Computed values

Nb3TiSi2Sn2 [P-3m1], P-3m1 order with 20% unlike pairs
functional: MACE-MPA-0 (machine-learned potential)
compression modulus: 126 GPa

HfTi2Zn2Al2 [C2/m], +2.25% biaxial strain in the (001) plane
functional: DFT (r2SCAN)
strain energy E_s: 11.03 meV per atom
half-trace of the in-plane stress tensor (compression negative): 4.787 GPa

CsMg4SbAs2 [P4/mmm]
functional: hybrid DFT (HSE06)
V/N: 29.0 Å^3/atom

InGaP2 [P3m1]
functional: DFT (LDA)
remark: without LO-TO splitting
ω_max(Γ): 362 cm^-1
observed: InGaP2 (alloy, F-43m): highest zone-centre phonon 372 cm⁻¹ (infrared transmission)

CrFe2Ni5 [I4/mmm], (001) in-plane biaxial strain of -3%
functional: SCAN+rVV10
electronic density of states near the Fermi level (within about 0.2 eV): 0.867 states/eV per atom
spin polarization P close to the Fermi level: -4.22 %
highest spin moment of any atom: 2.731 μB

Ag2Al2S3Te [C2]
functional: MS-PBEl
E_form: -0.63 eV atom⁻¹

Ti3VSi2N2 [P-3m1], in the unit cell of Ti3VAl2N2
functional: hybrid DFT (HSE06)
computed band-gap energy: 0.00 eV

Ba2Cu2ZnO2S2 [I4/mmm]
functional: MACE-MPA-0 (machine-learned potential)
Voigt–Reuss–Hill shear modulus: 33.86 GPa
Young's modulus (Voigt–Reuss–Hill average): 87.41 GPa
C11: 119.6 GPa
C12: 66.49 GPa
C13: 40.06 GPa
C33: 102.6 GPa

Sc4ZrFe5 [P4/mmm], at 2 GPa
functional: DFT (r2SCAN)
remark: doubtful: the cell's symmetry or starting geometry may have kept it from a lower structure
electronic density of states near the Fermi level (within about 0.2 eV): 1.252 states/eV per atom

Na6Si2O7 [C2/m]
functional: LDA+U
computed E_g^dir: 2.434 eV

VNbO5 [P4/nmm], +1.5% uniaxial strain along [100]
functional: PET-OMAD-S+D3(BJ) (machine-learned potential)
strain energy E_s: 1.101 meV per atom
σ (uniaxial, tension positive): 1.837 GPa

NbWCN [Pm], -1% biaxial strain in the (001) plane
functional: PET-MAD-S 1.6 (machine-learned potential)
V/N: 12.8 Å^3/atom